## MgZn3S4 (P-43m), -1.5% biaxial strain in the (001) plane
M06-HF results
calculated minimum direct band gap: 8.472 eV
expt.: Zn0.75Mg0.25S (alloy, P63mc): band gap = 3.95 eV (film, 300 K, optical transmission)